Simulation summary

| Crystal | Space group | Case | Method | Remark | Result | experiment |
|---|---|---|---|---|---|---|
| Ge5C7 | No. 8 | at 6 gigapascals | DFT (PBEsol) | - | density of electronic states g(E) within roughly 0.4 eV on either side of the Fermi level 0.152 states/eV per atom | - |
| Pt3SSe3Te2 | No. 156 | under biaxial strain of +0.5% in the (0001) plane | DFT (PBE) | doubtful | density of electronic states g(E) within roughly 0.2 eV on either side of the Fermi level 0.293 states/eV per atom | - |
| Ni4GeSi3 | Pm | -3% biaxial strain in the (001) plane | MACE-MPA-0 (machine-learned potential) | - | E_strained − E_unstrained 17.87 meV per atom; direction-averaged in-plane stress σ_ip (positive for tension) -7.869 GPa | - |
| boron nitride (BN) | No. 42 | under biaxial strain of +0.75% in the (010) plane | GFN1-xTB (tight binding) | - | E_strained − E_unstrained 3.419 meV per atom; direction-averaged in-plane stress σ_ip (positive for tension) 7.720 GPa | - |
| KMgSb | No. 129 | (001) biaxial strain, ε_∥ = -3%, ε_⊥ = 0 | DFT (PBE) | without LO-TO splitting | maximum zone-center phonon frequency (no LO-TO splitting) 275 cm⁻¹ | - |
| Mg2AuGe | No. 216 | constrained to the Mg2CuGe lattice | PBE+D3 | - | density of electronic states g(E) within roughly 0.2 eV on either side of the Fermi level 0.494 states/eV per atom; avg. Fermi velocity v_F 8.045 10⁵ m/s | - |
| SnSi2O6 | No. 5 | - | HSE06 hybrid DFT | - | calculated E_g (direct) 5.442 eV | - |
| paraelectric hexagonal YMnO3 | P63/mmc | spins alternating (0001) planes | DFT (PBEsol) | - | mass density 5.184 g/cm3; ⟨d_NN⟩ 1.976 Å | YMnO3 (hexagonal, P63cm): density 5.14 g/cm³ (single crystal) |
| Ge2SSe | - | two-dimensional crystal, +2% uniaxial strain along the shortest lattice vector | CHGNet 0.3.0 (machine-learned potential) | doubtful: it relaxed to a cell whose proportions differ from the given one's by over 8% | lowest zone-center optical phonon frequency (negative if imaginary) 40.87 cm⁻¹ | - |
| Ti2CO2 | I-4m2 | at 12 GPa | DFT (PBEsol) | - | atomic volume 11.0 Å³/atom | - |
| B2 CoGa | - | - | r2SCAN meta-GGA | - | atomic volume 11.5 Å³/atom | volume 11.92 Å³/atom (diffraction) |
| sylvanite AuAgTe4 | - | -0.75% uniaxial deformation along [010] | r2SCAN meta-GGA | - | lowest zone-center optical phonon frequency (negative if imaginary) 43.18 cm⁻¹ | - |
| VS2 | Pnnm | - | DFT (PBE) | - | atomic volume 17.5 Å³/atom | - |
| Zr2S3Se | - | two-dimensional crystal, both in-plane lattice constants changed by +0.8% | LDA+SOC | - | ionization potential 6.84 eV | - |
| Ag5CuSn2 | No. 25 | - | DFT (PBE) | - | formation energy per atom 0.02 eV per atom | - |
| W2Mo5 | No. 12 | - | DFT (PBEsol) | - | atomic volume 15.5 Å³/atom | - |
| TiMoC | No. 156 | - | DFT (PBE) | doubtful: it includes the strain energy of another functional's geometry | formation energy per atom -0.49 eV per atom | - |
| KMgBi | No. 129 | - | DFT (PBEsol) | - | atomic volume 32.9 Å³/atom | - |
| ZrW | No. 65 | - | r2SCAN meta-GGA | - | calculated bandgap energy 0.00 eV | - |
| Fe2Ni | No. 164 | under biaxial strain of +2% in the (0001) plane | EAM (force field) | - | E_strained − E_unstrained 7.947 meV per atom; direction-averaged in-plane stress σ_ip (positive for tension) 5.220 GPa | - |
| SiGe | No. 156 | -2% uniaxial deformation along [0001] | GFN1-xTB (tight binding) | - | E_strained − E_unstrained 3.654 meV per atom; uniaxial stress (+ tensile, − compressive) -2.540 GPa | - |
| 4H-carbon | - | +1.6% uniaxial deformation along [0001] | GW (G0W0@PBEsol) | - | calculated E_g (direct) 6.731 eV | unstrained C (diamond, Fd-3m): smallest direct gap 7.02 eV (single crystal, 295 K, type IIb, optical) |
| kappa-aluminum oxide | - | under biaxial strain of +2% in the (001) plane | PET-OMat-S+D3(BJ) (machine-learned potential) | - | atomic volume 9.3 Å³/atom | unstrained Al2O3 (Pna21): volume 8.97 Å³/atom (diffraction) |
| Mg2Zn3O5 | No. 12 | shear strain of +3% between the [010] and [100] directions | DFT (PBE) | - | E_strained − E_unstrained 2.878 meV per atom; σ_shear 3.092 GPa | - |